Cd0.357Mg0.643SiAs2 (I-42d), statistically disordered mixed crystal by DFT-r2SCAN → mean first-shell distance R for Cd–As pairs 2.65 Å, mean first-shell distance R for Mg–As pairs 2.62 Å
PtMn5Ti6(001) (Immm), top layer Ti2MnPt, then Ti2Mn2 by DFT-r2SCAN → work function φ 4.36 eV
Zn2SiO4 phase II, Co at the Zn position (Co_Zn) by r2SCAN with HSE06 band edges → ZPL position for electron capture by a center of charge +1 2.93 eV, relaxation energy E_rel (electron capture, initial charge +1) 0.84 eV, mean phonon energy of the q → q − 1 electron-capture transition with q = +1 88 meV, lower bound to the Huang-Rhys S factor for electron capture at a centre in charge state +1 9.6, classical energy barrier to non-radiative electron capture by the defect in charge state +1 1.29 eV, Eem (radiative e⁻ capture, initial charge +1) 2.09 eV
Mo5Ta3(001) (Immm), top layer TaMo, then TaMo and Mo and, on the other side, top layer TaMo, then Mo by DFT-r2SCAN → average surface formation energy 3.02 J m-2, half the trace of the mean surface stress tensor (tensile positive) 3.6 N/m
pyrite-type CdS2, Cl at the S position (Cl_S), optimal growth conditions for forming the defect by r2SCAN with HSE06 band edges (remark: further charges may be stable) → formation energy with the Fermi level at midgap 0.64 eV
SnAuSm(10-10) (P63mc), top layer half a plane of Sm, then AuSn by DFT-r2SCAN → E_surf 1.35 J m-2
ordered CaSe0.8S0.2(001) (Immm), top layer half a plane of CaSe, then CaS and, on the other side, top layer half a plane of CaSe, then CaSe, CaSe and CaSe by r2SCAN+rVV10 → average surface formation energy 0.86 J m-2, half the trace of the mean surface stress tensor (tensile positive) 0.5 N/m
Zr2PdAgF11 (C2/m) by DFT-r2SCAN → V/N 15.5 Å3/atom; vs expt.: volume 15.31 Å³/atom (diffraction)
RhBa2Ge (R3m) by r2SCAN+rVV10 → monolayer thickness between outermost atomic centers 4.07 Å, interlayer d-spacing of the bulk 8.74 Å, shortest interlayer contact distance d_min 5.04 Å
Cu3AgO2 (R-3m), Zn at the Cu position (Zn_Cu) by DFT-HSE06 → donor level (+1/0) above Ev 1.34 eV, donor ionization energy (+1/0) 0.61 eV, acceptor ionization energy (0/−1) 1.95 eV, acceptor level (0/−1) below Ec 0.00 eV
Bi2InMg9(113) (P4/mmm), top layer Bi2InMg9, then Bi2InMg9 by DFT-r2SCAN → work function φ 3.68 eV
CsUVO6 (P21/c), (001) surface, ending in O over O and U by DFT-r2SCAN → E_surf 0.61 J m-2
antiperovskite Mn3AgN (Pm-3m), (110) surface, ending in MnAgN over 2 Mn by DFT-r2SCAN → work function φ 3.74 eV
BaTe (P63/mmc), H interstitial defect (H_i), optimal growth conditions for forming the defect by r2SCAN+rVV10 with HSE06 band edges → defect formation energy ΔHD,q (q = +1, EF = EV) 0.92 eV, defect formation energy ΔHD,q (q = -1, EF = EV) 2.38 eV
Ga4CdAs4S (R3m), In at the Cd position (In_Cd), optimal growth conditions for forming the defect by r2SCAN with HSE06 band edges → defect formation energy ΔHD,q (q = +1, EF = EV) -0.50 eV, defect formation energy ΔHD,q (q = 0, EF = EV) 0.73 eV, defect formation energy ΔHD,q (q = -1, EF = EV) 2.56 eV
AgAl0.625Ga0.375Se2 (I-42d), statistically disordered mixed crystal by DFT-HSE06 → calculated energy band gap 1.92 eV